tetragonal CsRbK2Sr4Bi4 (No. 107) was studied in PET-OMAD-S+D3(BJ) (machine-learned potential), where its volume equals 42.8 Å³/atom.

triclinic Li2HgSnS2Te2 (No. 1) was studied in PBEsol+D3 (remark: doubtful: it includes the strain energy of another functional's geometry), where its energy per atom referenced to the Fmm2 atomic arrangement equals 62.33 meV per atom.

RbPuCO5 (P63/mmc) was studied in DFT (r2SCAN) (remark: doubtful; without LO-TO splitting), where its highest-frequency Γ mode without LO–TO splitting equals 1481 cm⁻¹.

Within DFT-PBEsol, tetragonal RbKSc2P2O (No. 107) is found to have a near-Fermi-level density of states (DOS, window half-width ≈ 0.2 eV) of 0.204 states/eV per atom.

tetragonal UPO (No. 129) was studied in DFT (r2SCAN) (remark: doubtful), where its calculated band gap equals 0.00 eV.

Measurements on unstrained TeO2 (P41212) find a refractive index of 2.27 (at 633 nm). Within SG4, γ-TeO2 (-2% [001] uniaxial strain) is found to have an onset energy of strong light absorption (abs. coeff. 10/μm) of 3.272 eV, a reflectivity at 589 nm of 20.09 %, a refractive index at 589 nm of 2.625, a k (589 nm) of 0.000, a refractive index at 193 nm of 2.022 and a k (193 nm) of 1.704.

As measured, unstrained Ba5Ga5Sn (P-6m2) has a = 5.995, c = 10.86 Å (diffraction). Within DFT (r2SCAN), Ba5Ga5Sn (P-6m2) (-1.2% biaxial strain in the (0001) plane) is found to have a lattice constant a of 5.995 Å, a unit-cell edge length c of 10.90 Å, a ρ of 5.650 g/cm³, a mean nearest-neighbour distance of 3.110 Å, a d_min(Ba–first shell) of 3.461 Å and a longest Ba bond length in the first coordination shell of 4.463 Å.

tetragonal Pb2MgSeTe2 (No. 139) was studied in DFT (r2SCAN), where its calculated minimum direct band gap equals 1.408 eV.

orthorhombic NaLi2Ba3SbBi2 (No. 44) was studied in DFT-PBEsol, where its hole effective mass mh* harmonically averaged over directions equals 0.175 mₑ and its energy per atom referenced to the Amm2 atomic arrangement equals 0.037 meV per atom.

trigonal HfVBr6 (No. 162) (FM configuration) was studied in rev-vdW-DF2, where its lattice constant a equals 6.587 Å, its unit-cell edge length c equals 6.315 Å, its ρ equals 4.961 g/cm³ and its mean nearest-neighbour distance equals 2.609 Å.

Within GW (G₀W₀@HSE06), LiBGeS4 (I-4) (I-4 order with 78% unlike pairs) is found to have a calculated band gap of 3.31 eV.

Within DFT-PBEsol, tetragonal MnPt3Ni4 (No. 123) (-0.5% (001) biaxial strain) (remark: not the ground state) is found to have a near-Fermi-level density of states (DOS, window half-width ≈ 0.2 eV) of 1.447 states/eV per atom, a degree of spin polarisation around EF of -21.23 %, a largest on-site spin moment of 3.314 μB, a MAE (positive for easy axis) of 0.263 meV per atom, an E_MCA/V (easy axis positive) of 3.363 MJ/m³ and a M_orb for the most magnetic atomic species of 0.006 μB.